| compound | space group | system | method | remark | result | experiment |
|---|---|---|---|---|---|---|
| tetragonal Nb7Ge | I4/mmm, no. 139 | - | MACE-MPA-0 (machine-learned potential) | - | ΔEf -0.08 eV per atom | - |
| orthorhombic Au2SrB2 | Fddd, no. 70 | - | DFT (PBEsol) | - | electronic density of states near the Fermi level (within about 0.2 eV) 0.389 states/eV per atom | - |
| orthorhombic CuMgPI | Pmm2, no. 25 | - | r2SCAN meta-GGA | - | V/N 25.8 Å³/atom | - |
| ferroelectric TaLiO3 | R3c, no. 161 | -1% uniaxial strain along [1-100] | r2SCAN0 | - | computed bandgap 6.40 eV | unstrained TaLiO3 (R3c): band gap 4.53 eV (powder, diffuse reflectance) |
| orthorhombic GeIn2S2Te2 | Pmm2, no. 25 | at 0.5 GPa | r2SCAN+D3(BJ) | - | electronic density of states near the Fermi level (within about 0.4 eV) 0.256 states/eV per atom | - |
| tetragonal CrLaCl2F4 | I4/mmm, no. 139 | spins alternating (101) planes | PBE0 | - | net magnetic moment μ 0.00 μB/atom | - |
| orthorhombic ordered Sn0.5Ge0.3Si0.2 | Imm2, no. 44 | - | PET-MAD-S 1.6 (machine-learned potential) | without LO-TO splitting | highest Γ-point phonon frequency 341 cm-1 | - |
| RuGe2 | P4/mmm | - | r2SCAN meta-GGA | - | ΔEf -0.15 eV per atom | - |